Calculated properties

Q: What does PBEsol give for Ni3Fe2Co in Cm?
A: The average distance from the Ni site to its 8 nearest neighbors is 2.462 angstrom.

Q: What does HSE06 give for hexagonal gold platinum cobalt germanide (AuPt2CoGe2) in P-6m2, hexagonal?
A: The density of electronic states g(E) within roughly 0.2 eV on either side of the Fermi level is 0.446 states/eV per atom.

Q: What does TPSSh give for monoclinic Ag2Cu2AlInGa2Se4Te4 in C2, monoclinic?
A: The calculated band-gap energy is 1.00 eV.

Q: What does OFR2 give for tetragonal platinum gallium arsenide (Pt5GaAs) in P4/mmm, tetragonal?
A: The reflectivity R(λ = 589 nm) is 64.99 %, the refractive index n (λ = 589 nm) is 3.922, the optical constant k at λ = 589 nm is 4.537, the refractive index n (λ = 193 nm) is 1.993 and the optical constant k at λ = 193 nm is 1.995.

Task: estimate the PBEsol result for Lu6Se5 in C2/m.
Answer: θD^el 230.4 K

Q: What does MS0 give for CsCl-type thallium bromide?
A: The volume is 32.4 A^3/atom.
As measured, it has a volume of 31.52 Å³/atom (diffraction).

Task: estimate the HSE06 result for rhombohedral PbCd3S2Se2 in R3m, rhombohedral.
Answer: enthalpy of formation -0.63 eV per atom

Task: estimate the r2SCAN result for V2SiN2S2 in P-6m2.
Answer: enthalpy of formation -0.99 eV per atom

Q: What does HSE06 give for Y3SnN in Pm-3m?
A: The volume is 21.7 A^3/atom.

Q: What does PBEsol+DMFT give for Sc2MnGeO6 in R3?
A: The calculated band-gap energy is 4.00 eV.

Q: What does r2SCAN give for InGaNAs in Pmm2?
A: The ρ is 6.087 g/cm3, the mean nearest-neighbor separation is 2.248 angstrom, the unit cell dimension a is 3.764 angstrom, the b-axis length is 3.822 angstrom, the cell parameter along the c axis is 15.56 angstrom and the average distance from the N site to its 4 nearest neighbors is 2.147 angstrom.

Q: What does HSE06 give for beta-tellurium trioxide (uniaxially strained by -2.4% along [0001], zero transverse strain)?
A: The mean nearest-neighbor separation is 1.896 angstrom, the d_min(Te–first shell) is 1.896 angstrom and the largest Te–ligand distance in the first coordination shell is 1.896 angstrom.

Task: estimate the RPA@r2SCAN result for tetragonal barium magnesium tungstate in P4/mmm, tetragonal (P4/mmm ordering, 67% unlike pairs).
Answer: energy relative to the Fm-3m ordering 100.8 meV/atom

Task: estimate the PBEsol result for monoclinic Ga4PAsSb2 in Cm, monoclinic (sheared by +2.25% between the [001] and [010] axes).
Answer: E(ε) − E(0) 1.444 meV/atom and shear stress 0.835 GPa

Task: estimate the vdW-DF2 result for PuCoC2 in Amm2 (+2.25% biaxial strain in the (001) plane).
Answer: volume 13.8 A^3/atom

Q: What does r2SCAN give for hexagonal molybdenum silicide (Mo2Si) in P-62m, hexagonal (with the lattice vectors of Fe2Si)?
A: The mean nearest-neighbor separation is 2.337 angstrom and the Mo-site bond distance averaged over the first neighbor shell is 2.556 angstrom.